Formula & Space group & Case & Functional & Remark & Result & measured \\
\hline
MgAg2SiTe4 & Fmm2 & - & SevenNet-0 (machine-learned potential) & - & relative energy E_rel (reference: I-4 ordering) 5.358 meV atom⁻¹ & - \\
BiNbTe4 & P2_1/m, #11 & at a pressure of 1 GPa & r2SCAN+D3(BJ) & - & D(E) averaged from about 0.4 eV below to about 0.4 eV above EF 0.607 states/eV per atom & - \\
B20 cobalt monosilicide & - & - & GGA-PBE & without LO-TO splitting & ω_max(Γ) 424 1/cm & highest zone-centre phonon 420 cm⁻¹ (single crystal, infrared reflectivity) \\
HfSnGeSi3N8 & Pm & at 1.5 GPa & HSE06@PBE & - & calculated Eg^dir 3.295 eV & - \\
rutile-type iridium oxide & - & - & DFT-LDA & - & D(E) averaged from about 0.2 eV below to about 0.2 eV above EF 0.474 states/eV per atom & - \\
Cu3Au-type Pt3Zn & - & - & GGA-PBEsol & - & D(E) averaged from about 0.2 eV below to about 0.2 eV above EF 0.850 states/eV per atom; average electron speed at the Fermi level 4.479 10⁵ m/s; GH 82.05 GPa; Young's modulus (Voigt–Reuss–Hill average) 221.6 GPa; second-order elastic constant C11 315.8 GPa; second-order elastic constant C12 211.9 GPa & - \\
ordered Ga0.75Al0.25As & Pm, #6 & - & SCAN & - & harmonic average of the effective mass of holes over crystal directions 0.122 mₑ & - \\
ordered Ga0.5Al0.5BN2 & Amm2, #38 & -1% [100] uniaxial strain & r²SCAN & - & me* 0.47 mₑ & - \\
ordered GeS0.25Se0.75 & Pm, #6 & (001) in-plane biaxial strain of -1% & rev-vdW-DF2 & - & me* 0.24 mₑ & - \\
CdHg2S3 & Cm, #8 & (100) in-plane biaxial strain of -1% & GGA-PBEsol & - & E_strain 1.611 meV atom⁻¹; direction-averaged in-plane stress σip (positive for tension) -0.942 GPa & - \\
W5Ge3 & P6_3/mcm, #193 & - & GGA-PBEsol & - & atomic volume 15 Å3/atom & - \\
TiTaNbMo3 & Cmm2 & - & DFT-LDA & - & formation enthalpy -0.1 eV per atom & - \\
CdSe & P63/mmc & - & GGA-PBEsol & - & bulk modulus 71 GPa & CdSe (P63mc): bulk modulus 55 GPa \\
ordered In0.25Ga0.25Al0.5P & P-4m2, #115 & - & PET-MAD-S 1.6 (machine-learned potential) & - & atomic volume 22 Å3/atom & - \\
HfSnSi2O8 & I-4m2 & - & GGA-PBEsol & - & calculated electronic band gap 2.9 eV & - \\
Ge5C7 & P3m1, #156 & biaxially strained by -3% in the (0001) plane, cell otherwise fixed & rVV10 & - & D(E) averaged from about 0.4 eV below to about 0.4 eV above EF 0.145 states/eV per atom; E_strain 27.04 meV atom⁻¹; direction-averaged in-plane stress σip (positive for tension) -12.68 GPa & - \\
1T-HfS2 & P-3m1 & - & GW (G0W0@PBE) & - & calculated electronic band gap 1.9 eV & band gap 1.96 eV (1T octahedral layered) \\
germanium selenide & - & two-dimensional structure & GGA-PBE & without LO-TO splitting & ω_max(Γ) 232 1/cm & - \\
ordered Si0.5Sn0.5 & P-3m1, #164 & - & GGA-PBE & - & atomic volume 28 Å3/atom & - \\
TaNbCN & P3m1 & at 5 GPa & WC & - & D(E) averaged from about 0.2 eV below to about 0.2 eV above EF 0.388 states/eV per atom; average electron speed at the Fermi level 4.690 10⁵ m/s & - \\
Ta2Se5 & Cmmm, #65 & - & r²SCAN & - & D(E) averaged from about 0.2 eV below to about 0.2 eV above EF 0.567 states/eV per atom & - \\
ZrPtS4 & P2/m, #10 & - & r²SCAN & doubtful: it includes the strain energy of another functional's geometry & formation enthalpy -1.0 eV per atom & - \\
tantalum arsenide & F-43m, #216 & - & WC & - & atomic volume 24 Å3/atom & - \\
La2NiO4 & Fmmm, #69 & [110]–[001] shear strain: +4.5% & GGA-PBE & - & me* 0.60 mₑ & - \\